crystal	symmetry	system	method	remark	result	experiment
tungsten germanide (W$_5$Ge$_3$)	P6$_3$/mcm	+2.25% biaxial strain in the (0001) plane	RPBE	-	density of states within about 0.4 eV of the Fermi energy 0.721 states/eV per atom	-
HfNbIr2O8	C2/m	-	GGA-PBEsol	-	lowest q = 0 optical phonon frequency ν$_{opt}$ (minus sign if imaginary) -25.77 cm^-1	-
sodium nickel antimonide (NaNi$_4$Sb$_{12}$)	Im$\bar{3}$	-	PET-OMat-S (machine-learned potential)	-	lowest q = 0 optical phonon frequency ν$_{opt}$ (minus sign if imaginary) 47.77 cm^-1	-
Ti$_2$GeO$_6$	C222	-	GGA-PBEsol	-	volume per atom 18.7 Å³ per atom	-
Ga$_3$Al$_3$As$_2$Sb$_4$	Cm	-	GGA-PBEsol	-	volume per atom 26.9 Å³ per atom	-
strontium copper indium oxide (Sr$_2$Cu$_3$InO$_7$)	Pmmm	at 4 GPa	GGA-PBE	-	a 3.632 Å; b-axis length 3.862 Å; cell length c 11.37 Å; crystal density 6.169 g/cc; mean nearest-neighbor separation 2.037 Å; shortest In–neighbor distance in the first coordination shell 2.311 Å	-
Au4Ag	C2/m	+1.5% uniaxial strain along [010]	GGA-PBEsol	-	maximum distance from Au to its first-shell neighbors 2.930 Å; mean transverse normal strain -0.623 %	-
MnPtGa intermetallic	P6$_3$/mmc	-1.6% biaxial strain in the (0001) plane	optB86b-vdW	-	volume per atom 14.2 Å³ per atom	unstrained MnPtGa (P63/mmc): volume 15.08 Å³/atom (diffraction)
yttrium niobate	P$\bar{4}$m2	at 8 GPa	GGA-PBE	doubtful	conduction-band effective mass 0.63 m0	-
Na3NbO8	I-42m	-	MACE-MPA-0 (machine-learned potential)	without LO-TO splitting	maximum zone-center phonon frequency (no LO-TO splitting) 854 cm^-1	-
YScAl2N4	Pmm2	-2% biaxial strain in the (001) plane	GGA-PBE	-	volume per atom 10.6 Å³ per atom	-
titanium nickel silicide (TiNiSi$_4$)	P2/c	-	PW91	-	density of states within about 0.4 eV of the Fermi energy 0.347 states/eV per atom	-
Eu3Pd4In4	I-43m	-	MACE-MPA-0 (machine-learned potential)	-	Hill shear modulus 14.21 GPa; polycrystalline Young's modulus (Hill) 39.63 GPa; C11 75.70 GPa; C12 56.26 GPa; C44 18.32 GPa; VRH Poisson's ratio 0.395	-
YSc2InN4	R3m	-	MACE-MPA-0+D3(BJ) (machine-learned potential)	-	C44 116.4 GPa; VRH Poisson's ratio 0.226; longitudinal sound velocity v$_l$ (polycrystalline) 7.704 km/s; isotropic aggregate V$_S$ 4.585 km/s; elastic Debye temperature θ$_D$ 653.5 K	-
strontium zirconium tin oxide (Sr$_2$ZrSnO$_6$)	P4/mmm	-	GGA-PBE	-	crystal density 5.614 g/cc; mean nearest-neighbor separation 2.231 Å; a 4.156 Å; cell length c 8.242 Å; average distance from the Sr site to its 12 nearest neighbors 2.930 Å	-
NbOS	-	sheet, -1.2% biaxial strain in its plane	GGA-PBE	doubtful	WF 5.94 eV	-